DFT results

## Al2CH2 (I-4m2, no. 119)
GGA-PBEsol results
computed lowest direct bandgap: 1.848 eV

## GaAlN2 (R3m, no. 160)
GW (G0W0@PBE) results
computed lowest direct bandgap: 4.077 eV

## ZrTiSe2S2 (P3m1, no. 156), +1% biaxial strain in the (0001) plane
PBE+D3(BJ) results
lattice strain Δd/d_0 of the (0001) planes: -0.418 %

## InGaSSe (R3m, no. 160), -3% uniaxial strain along [11-20]
PBE+D3(BJ) results
m_h* (harmonic average over directions): 0.277 m₀
energy difference ΔE with respect to the unstrained lattice: 5.688 meV/atom
stress along the uniaxial loading direction (positive for tension): -2.406 GPa

## double perovskite MgPb2TeO6 (Fm-3m, no. 225), -0.75% biaxial strain in the (001) plane
PET-OMAD-S (machine-learned potential) results
atomic volume: 12.9 Å^3/atom
experiment: unstrained MgPb2TeO6 (Fm-3m): volume = 12.72 Å³/atom (diffraction)

## SnSiC2 (P3m1), P3m1 order with 38% unlike pairs
MS2 results
computed E_gap: 1.28 eV

## zinc-blende GaSb (F-43m)
r²SCAN results
atomic volume: 28.8 Å^3/atom

## AlB2N3 (Imm2, no. 44), +1.5% shear strain between [010] and [001]
GGA-PBE results
electron effective mass m*: 0.41 m₀

## In3PAs2 (Cmc21)
r²SCAN results
electron effective mass m*: 0.03 m₀

## Ga3Al2N2As3 (R3m, no. 160)
GGA-PBE results
atomic volume: 18.0 Å^3/atom

## Cu2NBr (C2)
TPSS results
⟨v_F⟩: 2.159 10⁵ m/s

## CsGeI2Br (Pmmm, no. 47), -1% uniaxial strain along [100]
GGA-PBE results
longest Br bond length in the first coordination shell: 2.765 Å
average lateral strain: 0.178 %

## LiMgAs (Pnma)
PBE+D3(BJ) results
atomic volume: 19.2 Å^3/atom

## K2Zn6O7 (P42/mnm), -1.5% biaxial strain in the (100) plane
r²SCAN results
remark: doubtful
m_h* (harmonic average over directions): 1.407 m₀

## Bi2FeAlO6 (R3, no. 146)
MACE-MPA-0 (machine-learned potential) results
modulus of rigidity (Hill average): 48.39 GPa
polycrystalline Young's modulus (Hill): 125.8 GPa
elastic stiffness constant C11: 220.6 GPa
elastic stiffness constant C12: 106.3 GPa
elastic stiffness constant C13: 38.17 GPa
elastic stiffness constant C33: 164.8 GPa

## Fe4CoPd (Pm, no. 6)
GGA-PBE results
electronic density of states near the Fermi level (within about 0.2 eV): 0.824 states/eV per atom
spin polarization near E_F: -37.59 %
highest spin moment of any atom: 2.715 μ_B